Simulation summary

ordered W0.75Mo0.25Si2 (C2/m, monoclinic) | PBEsol | lattice parameter a: 9.036 Å | b: 9.055 Å | unit-cell edge length c: 4.518 Å | crystal density: 9.035 g cm⁻³ | avg. NN distance rNN: 2.593 Å | conventional unit-cell parameter β: 119.9 degrees
RuCuAl4 (Cmmm), -1.5% biaxial strain in the (100) plane | r2SCAN | lattice parameter a: 4.460 Å | b: 8.341 Å | unit-cell edge length c: 4.396 Å | crystal density: 5.534 g cm⁻³ | avg. NN distance rNN: 2.563 Å | minimum distance from Al to its nearest neighbors: 2.547 Å
MoTe4V (P-6m2, hexagonal), -1.5% (0001) biaxial strain | rev-vdW-DF2 | lattice parameter a: 3.505 Å | unit-cell edge length c: 13.95 Å | crystal density: 7.354 g cm⁻³ | avg. NN distance rNN: 2.707 Å | minimum distance from Te to its nearest neighbors: 2.688 Å | first-shell Te bond distance (max.): 2.726 Å
Mg3HgSTe3 (Pmm2), +0.5% uniaxial strain along [100] | PBEsol | lattice parameter a: 4.474 Å | b: 8.959 Å | unit-cell edge length c: 6.162 Å | crystal density: 4.628 g cm⁻³ | avg. NN distance rNN: 2.629 Å | minimum distance from S to its nearest neighbors: 2.445 Å
ordered Si1.5Ge0.5C (P3m1, trigonal) | rev-vdW-DF2 | lattice parameter a: 3.032 Å | unit-cell edge length c: 20.97 Å | crystal density: 3.599 g cm⁻³ | avg. NN distance rNN: 1.982 Å | minimum distance from Ge to its nearest neighbors: 2.504 Å | first-shell Ge bond distance (max.): 2.543 Å
B8CaMg (Pmn21, orthorhombic), -0.5% (001) biaxial strain | PBE | lattice parameter a: 4.370 Å | b: 5.388 Å | unit-cell edge length c: 7.944 Å | crystal density: 2.679 g cm⁻³ | avg. NN distance rNN: 1.871 Å | minimum distance from B to its nearest neighbors: 1.678 Å
MoS4Sn (P-6m2, hexagonal) | r²SCAN+D3(BJ) | lattice parameter a: 3.375 Å | unit-cell edge length c: 12.21 Å | crystal density: 4.729 g cm⁻³ | avg. NN distance rNN: 2.497 Å
ordered In0.875Ga0.125As0.125Sb0.875 (R3m, rhombohedral), uniaxial [0001] strain of +1.2% | PBE | lattice parameter a: 4.613 Å | unit-cell edge length c: 91.55 Å | crystal density: 5.317 g cm⁻³ | avg. NN distance rNN: 2.809 Å | minimum distance from Ga to its nearest neighbors: 2.722 Å | first-shell Ga bond distance (max.): 2.782 Å
barium titanium trisulfide (BaTiS3) (P63/mmc, hexagonal) | PBEsol | lattice parameter a: 6.636 Å | unit-cell edge length c: 5.722 Å | crystal density: 4.282 g cm⁻³ | avg. NN distance rNN: 2.591 Å [observed: a = 6.73, c = 5.829 Å (BaNiO3 type, hexagonal axes, may be orthorhombic)]
TiCoSi (P-62m), -0.5% biaxial strain in the (0001) plane | PBE | lattice parameter a: 5.993 Å | unit-cell edge length c: 3.732 Å | crystal density: 5.788 g cm⁻³ | avg. NN distance rNN: 2.409 Å | minimum distance from Si to its nearest neighbors: 2.318 Å | first-shell Si bond distance (max.): 2.612 Å
Al8Co3Cu3Rh2 (Pmm2, orthorhombic) | PBEsol | lattice parameter a: 2.903 Å | b: 5.838 Å | unit-cell edge length c: 11.65 Å | crystal density: 6.633 g cm⁻³ | avg. NN distance rNN: 2.492 Å | minimum distance from Co to its nearest neighbors: 2.451 Å
MoSSe (P-6m2, hexagonal), P = 2 GPa | PBE+D3(BJ) | lattice parameter a: 3.189 Å | unit-cell edge length c: 12.12 Å | crystal density: 6.438 g cm⁻³ | avg. NN distance rNN: 2.456 Å | minimum distance from S to its nearest neighbors: 2.406 Å | first-shell S bond distance (max.): 2.406 Å
Pt2Si3V (Pmc21, orthorhombic), -2.4% (001) biaxial strain | r2SCAN | lattice parameter a: 3.391 Å | b: 8.875 Å | unit-cell edge length c: 5.514 Å | crystal density: 10.51 g cm⁻³ | avg. NN distance rNN: 2.414 Å | minimum distance from Si to its nearest neighbors: 2.385 Å
ordered SnS1.75Se0.25 (R3m, rhombohedral) | PBEsol | lattice parameter a: 7.385 Å | unit-cell edge length c: 17.88 Å | crystal density: 4.590 g cm⁻³ | avg. NN distance rNN: 2.580 Å
GeSiO4 (P-421m) | PBE | lattice parameter a: 4.354 Å | unit-cell edge length c: 5.611 Å | crystal density: 5.141 g cm⁻³ | avg. NN distance rNN: 1.804 Å
wurtzite zinc telluride (P63mc, hexagonal) | PBEsol | lattice parameter a: 4.283 Å | unit-cell edge length c: 7.048 Å | crystal density: 5.724 g cm⁻³ | avg. NN distance rNN: 2.628 Å [observed: a = 4.31, c = 7.09 Å (hexagonal high-temperature form, high-temperature form, above 430 C); ZnTe (zinc blende, F-43m): density = 5.54 g/cm³]
rock-salt HfN (Fm-3m) | PBEsol | lattice parameter a: 4.490 Å | crystal density: 14.12 g cm⁻³ | avg. NN distance rNN: 2.245 Å | minimum distance from N to its nearest neighbors: 2.245 Å | first-shell N bond distance (max.): 2.245 Å [observed: a = 4.52 Å (experimental value quoted from Structure Reports), density = 13.9 g/cm³ (cubic)]
GaIn2N3 (Pm, monoclinic), uniaxial [010] strain of -2.4% | PBEsol | lattice parameter a: 5.985 Å | b: 3.317 Å | unit-cell edge length c: 8.399 Å | crystal density: 6.802 g cm⁻³ | avg. NN distance rNN: 2.029 Å | minimum distance from Ga to its nearest neighbors: 1.957 Å
N4NbTa2Zr (Cmmm, orthorhombic) | r2SCAN (remark: doubtful: the cell may not be fully relaxed) | lattice parameter a: 6.264 Å | b: 8.885 Å | unit-cell edge length c: 3.160 Å
ordered Sc0.75In0.25N (P-43m, cubic), -0.5% (111) biaxial strain | PBE | lattice parameter a: 4.920 Å | crystal density: 4.261 g cm⁻³ | avg. NN distance rNN: 2.119 Å | minimum distance from N to its nearest neighbors: 2.108 Å | first-shell N bond distance (max.): 2.197 Å | strain perpendicular to the (111) plane: 0.405 %
CoO2Zn (Cm, monoclinic) | PBEsol | lattice parameter a: 5.469 Å | b: 3.183 Å | unit-cell edge length c: 5.552 Å | crystal density: 5.678 g cm⁻³ | avg. NN distance rNN: 1.929 Å | conventional unit-cell parameter β: 108.9 degrees
Ag2Al3 (P-3m1, trigonal) | r2SCAN | lattice parameter a: 4.352 Å | unit-cell edge length c: 5.373 Å | crystal density: 5.590 g cm⁻³ | avg. NN distance rNN: 2.586 Å | minimum distance from Al to its nearest neighbors: 2.562 Å | first-shell Al bond distance (max.): 3.139 Å
NbO8ScSi2 (I-4m2, tetragonal), +2.4% (001) biaxial strain | PBE | lattice parameter a: 6.707 Å | unit-cell edge length c: 5.885 Å | crystal density: 4.039 g cm⁻³ | avg. NN distance rNN: 1.735 Å | minimum distance from Nb to its nearest neighbors: 2.117 Å | first-shell Nb bond distance (max.): 2.171 Å
galaxite (manganese(II) aluminate) | PBEsol | lattice parameter a: 8.180 Å | crystal density: 4.196 g cm⁻³ | avg. NN distance rNN: 1.935 Å [observed: a = 8.258 Å (galaxite, spinel, 298 K, X-ray diffraction), density = 4.03 g/cm³ (spinel, X-ray density, from cell of artificial compound)]